Simulation summary

HSE06 run on In5Cl4F3 in #12 finished: computed minimum vertical gap between the valence and conduction bands = 2.55 eV, computed Eg (with SOC) = 2.47 eV
HSE06 run on Ti3O13P3 in #11 finished: computed minimum vertical gap between the valence and conduction bands = 1.93 eV
HSE06 run on Mn4Cu3BaO12 in #204 finished: computed minimum vertical gap between the valence and conduction bands = 0.63 eV
HSE06 run on In2CdSrCl6 in #99 finished: computed minimum vertical gap between the valence and conduction bands = 4.55 eV, computed Eg (with SOC) = 4.10 eV
HSE06 run on AlGaSb2 in #115 finished: computed minimum vertical gap between the valence and conduction bands = 1.26 eV, computed Eg (with SOC) = 0.87 eV, computed min. direct gap (incl. SOC) = 1.03 eV
HSE06 run on AuPtF6 in #2 finished: computed minimum vertical gap between the valence and conduction bands = 2.39 eV, computed Eg (with SOC) = 2.30 eV
HSE06 run on VO2F in #1 finished: computed minimum vertical gap between the valence and conduction bands = 3.18 eV, computed Eg (with SOC) = 3.16 eV
r2SCAN+rVV10 run on PaFr3Te4 in #65 finished: computed minimum vertical gap between the valence and conduction bands = 0.88 eV, computed Eg (with SOC) = 0.51 eV, computed min. direct gap (incl. SOC) = 0.67 eV
HSE06 run on FeCeF6 in #225 finished: computed minimum vertical gap between the valence and conduction bands = 5.05 eV
HSE06 run on CoInGa2O6 in C2/c finished: computed minimum vertical gap between the valence and conduction bands = 3.19 eV
HSE06 run on Cs2TeI6 in Fm-3m finished: computed minimum vertical gap between the valence and conduction bands = 2.13 eV, computed Eg (with SOC) = 1.57 eV, computed min. direct gap (incl. SOC) = 1.84 eV; vs experiment: optical gap = 1.52 eV (optical)
HSE06 run on BaZnCl4 in Pbcn finished: computed minimum vertical gap between the valence and conduction bands = 6.25 eV, computed Eg (with SOC) = 6.24 eV
r2SCAN run on VMg2Lu3S8 in #166 finished: computed minimum vertical gap between the valence and conduction bands = 0.75 eV
r2SCAN+rVV10 run on SmCsSe4 in #125 (remark: 4f levels left out) finished: computed minimum vertical gap between the valence and conduction bands = 1.47 eV
HSE06 run on Nb6EuCs2Br18 in #148 finished: computed minimum vertical gap between the valence and conduction bands = 1.28 eV
HSE06 run on LaInSn2Br8 in P2/m finished: computed minimum vertical gap between the valence and conduction bands = 2.84 eV, computed Eg (with SOC) = 2.37 eV, computed min. direct gap (incl. SOC) = 2.75 eV